compound, symmetry, functional, cell volume per atom [Å3/atom], experiment
titanium monohydride, "P4/nmm, tetragonal", r2SCAN, 10, -
BaSi3P2Se4, C2/c, r²SCAN+rVV10, 25, -
lithium metagermanate, "Cmc2_1, orthorhombic", r²SCANh, 10, volume 10.66 Å³/atom (diffraction)
Cs3CuRhO5, "C2/m, monoclinic", PBEsol, 24, -
KMgPO4, I-4, HSE06, 16, -
Ba4Sr2Bi2O11, I4/m, r2SCAN, 18, -
ZrCu2P2, "P-3m1, trigonal", HSEsol, 15, -
LuTc2, P63/mmc, r2SCAN, 18, -
HfMoO4(SeO3), "P3, trigonal", r2SCAN, 18, -
Na8Pd9Pb3, "C2/m, monoclinic", r2SCAN, 22, -
Cu3Mo2Cl9, "Cm, monoclinic", r2SCAN, 22, -
half-Heusler yttrium palladium bismuthide, -, r²SCAN+rVV10, 25, -